When FeBe₄Ge [F4̄3m, cubic] is calculated with SCAN, the atomic volume is 8.8 Å3/atom.

When Al₃FeZr₂ [R3̄m, rhombohedral] (spins up-up-down-down) is calculated with DFT-PBEsol, the mean density of states in a window of roughly ±0.4 eV centred on EF is 0.979 states/eV per atom, the maximum local spin moment is 1.570 μB and the energy relative to the FM-initialized state is 18.33 meV per Fe atom.

We ran DFT-PBEsol on SnNiIr₂ [P4/mmm, tetragonal] and found that its K0 is 254 GPa.

We ran DD-RSH-CAM on C₇H₄Br₂O [P2₁/m, monoclinic] (+1.5% biaxial strain in the (010) plane) and found that its calculated VBM–CBM gap is 4.15 eV.

We ran TM on NaCuSe [Cmme] (+2% biaxial strain in the (001) plane) and found that its threshold energy for strong absorption (10 per micrometer) is 2.765 eV, its optical reflectivity at a wavelength of 589 nm is 22.27 %, its index of refraction n for 589 nm light is 2.788, its k (589 nm) is 0.000, its index of refraction n for 193 nm light is 1.425 and its k (193 nm) is 1.438.

We ran PET-OMat-S (machine-learned potential) on Sn2Se3 [C2/c] and found that its min. optical phonon freq. at Γ (imag. as negative) is 33.07 1/cm.

We ran HSE06+D3(BJ) on C₁₀H₁₂Cl₂CuN₄O₂ [P1̄, triclinic] (remark: doubtful: it includes the strain energy of another functional's geometry) and found that its enthalpy of formation is -0.21 eV/atom.

When Al₃S₄ [C2/m, monoclinic] is calculated with DFT-PBEsol, the enthalpy of formation is -0.97 eV/atom.

We ran GW (G0W0@PBE) on AuScO2 [R-3m] and found that its calculated direct band gap is 3.061 eV.

When AuTa₄C₂P [P6̄m2, hexagonal] is calculated with MS-PBEl (remark: doubtful: it includes the strain energy of another functional's geometry), the enthalpy of formation is -0.59 eV/atom.

We ran DFT (r2SCAN) on Na2Bi2O2SSe [Cmm2] (Cmm2 order) and found that its electron band mass is 0.26 m_0.

We ran MACE-MPA-0+D3(BJ) (machine-learned potential) on CrCs₄Se₄ [I4̄2m, tetragonal] and found that its min. optical phonon freq. at Γ (imag. as negative) is 30.12 1/cm.

We ran PET-MAD-S 1.6 (machine-learned potential) on TiC [P6₃/mmc, hexagonal] and found that its enthalpy of formation is -0.57 eV/atom. Experimentally, TiC (Fm-3m) has a formation enthalpy of -44.1 kcal/mol (298 K, composition TiC0.996, corrected with newer TiO2 formation heat, combustion calorimetry).

When LiBaAgHfS4 [P-42c] is calculated with PBEsol0, the calculated VBM–CBM gap is 3.38 eV.

We ran LDA (VWN) on MnPdRhFe [I4̄m2, tetragonal] and found that its total magnetic moment per atom is 0.02 Bohr magnetons per atom.

When BaSrTl2I6 [R3] is calculated with hybrid DFT (HSE06), the calculated VBM–CBM gap is 4.29 eV.

We ran DFT (LDA) on BaSrCdLaTe4 [P2/m] and found that its atomic volume is 33.6 Å3/atom.

When NiAuF₆ [P3̄, trigonal] is calculated with PET-OMat-S (machine-learned potential), the K0 is 24 GPa.

We ran DFT (LDA) on antiperovskite Cu₄N [Pm3̄m, cubic] and found that its min. optical phonon freq. at Γ (imag. as negative) is 87.92 1/cm.

When SnBaO₃ [Pm3̄m, cubic] (at 12 GPa) is calculated with rigid-ion Morse (force field), the G_Hill is 111.1 GPa, the E_Hill is 283.2 GPa, the elastic modulus C11 is 363.2 GPa, the elastic modulus C12 is 132.3 GPa, the elastic modulus C44 is 108.3 GPa and the VRH Poisson's ratio is 0.275. Measurements on SnBaO3 (Pm-3m) at ambient pressure find a shear modulus of 99.9 GPa (polycrystal, 95% dense, ultrasonic pulse-echo), a Young's modulus of 244 GPa (ceramic, 298 K, 95% dense) and a Poisson's ratio of 0.221 (polycrystal, 95% dense, ultrasonic pulse-echo).

When CuIn₄O₇ [C2/m, monoclinic] (at 4 GPa) is calculated with HSE12s, the atomic volume is 12.9 Å3/atom.

We ran HSE06+D3(BJ) on C26H8I2F14N2O4 [P-1] and found that its enthalpy of formation is -0.69 eV/atom.

We ran DFT-PBEsol on wurtzite InAs [P6₃mc, hexagonal] and found that its atomic volume is 28.2 Å3/atom. When InAs (F-43m) is measured, the volume is 27.79 Å³/atom (diffraction).

When HfTa4C3N [Cm] (+1% uniaxial strain along [100]) is calculated with DFT-PBEsol (remark: doubtful: two programs disagree under PBEsol), the k (589 nm) is 3.664 and the k (193 nm) is 1.946.

We ran DFT-PBEsol on Ga₂PdHf₆ [P6̄2m, hexagonal] and found that its calculated VBM–CBM gap is 0.00 eV.

We ran DFT-PBEsol on Hf₃Ge₂ [P4/mbm, tetragonal] (-3.6% biaxial strain in the (001) plane) and found that its atomic volume is 17.6 Å3/atom.

When RhBaO₃ [P6₃/mmc, hexagonal] is calculated with vdW-DF2, the mean density of states in a window of roughly ±0.2 eV centred on EF is 0.706 states/eV per atom.

When Ga₂Co₃Mn [P3̄m1, trigonal] is calculated with BEEF-vdW (remark: doubtful), the spin polarization around the Fermi energy is 32.22 %.

We ran HSE06+D3 on C₁₈H₁₂N₄ [P1̄, triclinic] (+3% biaxial strain in the (001) plane) and found that its calculated VBM–CBM gap is 2.45 eV.

We ran MGGAC on MnIn₃Cd₂S₈ [R3̄m, rhombohedral] and found that its mean density of states in a window of roughly ±0.4 eV centred on EF is 0.148 states/eV per atom, its spin polarization around the Fermi energy is 99.83 % and its maximum local spin moment is 4.052 μB.

When NbV₂TiO₈ [P2/m, monoclinic] (at 2.5 GPa) is calculated with DFT (LDA), the mean density of states in a window of roughly ±0.4 eV centred on EF is 0.531 states/eV per atom, the spin polarization around the Fermi energy is 66.14 % and the maximum local spin moment is 1.064 μB.

We ran SevenNet-l3i5 (machine-learned potential) on Co2Ru2GeSi [P4mm] (on the lattice of Co2Ni2GeSi) and found that its elastic modulus C11 is 199.7 GPa, its elastic modulus C12 is 298.2 GPa, its elastic modulus C13 is 310.4 GPa, its elastic modulus C33 is 534.6 GPa and its elastic modulus C44 is -270.1 GPa.